Computed values

- zabuyelite (Li<sub>2</sub>CO<sub>3</sub>): optB86b-vdW average volume per atom 9.8 Å^3/atom; vs measured: volume = 9.73 Å³/atom (diffraction)
- Ti<sub>6</sub>Na<sub>2</sub>O<sub>13</sub> (C2/m): rev-vdW-DF2 calculated smallest valence-to-conduction band separation at the same k-point 3.03 eV; vs measured: band gap = 3.5 eV (powder)
- EuF<sub>3</sub> (Pnma): PBEsol lattice parameter a 6.592 angstrom, lattice constant b 6.995 angstrom, c-axis lattice parameter 4.357 angstrom; vs measured: a = 6.616, b = 7.013, c = 4.392 Å (diffraction, on the paper's own axes)
- CrOCl (Pmmn): LAK magnetic moment 1.00 μB per atom
- half-Heusler SnNiZr: HSE06, corrected for spin-orbit coupling ΔE<sub>f</sub> -0.80 eV/atom
- Fe<sub>2</sub>Ge<sub>3</sub> (P-4c2): PBE+D3 calculated E<sub>gap</sub> 0.13 eV
- full-Heusler TiRu<sub>2</sub>Ge: r2SCAN0 calculated E<sub>gap</sub> 1.45 eV
- monazite SmPO<sub>4</sub>: r2SCANh lattice parameter a 6.342 angstrom, lattice constant b 6.886 angstrom, c-axis lattice parameter 8.035 angstrom, interaxial angle β 126.11 °; vs measured: b = 6.89 Å (powder X-ray diffraction, on the paper's own axes)
- CeRh3 (Pm-3m): r2SCAN+D4 ΔE<sub>f</sub> -0.65 eV/atom
- orthorhombic GaLiS<sub>2</sub>: PBE lattice parameter a 6.596 angstrom, lattice constant b 7.918 angstrom, c-axis lattice parameter 6.300 angstrom; vs measured: a = 6.513, b = 7.863, c = 6.218 Å (diffraction, on the paper's own axes)
- hausmannite (Mn<sub>3</sub>O<sub>4</sub>): r2SCAN0 calculated smallest valence-to-conduction band separation at the same k-point 3.98 eV
- galena (PbS): rVV10 rigidity modulus μ of the isotropic aggregate 30.5 GPa, orientation-averaged Young's modulus 77.4 GPa, Poisson coefficient ν in the isotropic approximation 0.269, elastic constant C<sub>11</sub> 133 GPa, elastic constant C<sub>12</sub> 17.1 GPa, elastic constant C<sub>13</sub> 17.1 GPa; vs measured: shear modulus = 33 GPa (cubic, polycrystal, 293 K), Young's modulus = 70.2 GPa (rock salt, ultrasonic sound velocity), Poisson's ratio = 0.28 (300 K, ultrasonic pulse-echo), C11 = 127 GPa (galena, single crystal, 298 K), C12 = 29.8 GPa (galena, single crystal, 298 K)
- Mo<sub>2</sub>BC (Cmcm): r2SCAN+D4 lattice parameter a 3.090 angstrom, lattice constant b 17.354 angstrom, c-axis lattice parameter 3.058 angstrom
- α-Pt<sub>2</sub>Si: HSE06+D3 average volume per atom 14.8 Å^3/atom; vs measured: volume = 15.49 Å³/atom (diffraction)
- AlLiSi<sub>2</sub>O<sub>6</sub> (C2/c): AM05 lattice parameter a 9.568 angstrom, lattice constant b 8.419 angstrom, c-axis lattice parameter 5.242 angstrom, interaxial angle β 110.58 °; vs measured: a = 9.474, b = 8.39, c = 5.219 Å (powder, 295 K, X-ray diffraction, on the paper's own axes)
- pyrochlore Ti<sub>2</sub>Y<sub>2</sub>O<sub>7</sub>: HSE06+D3 lattice parameter a 9.993 angstrom; vs measured: a = 10.095 Å (pyrochlore, X-ray diffraction)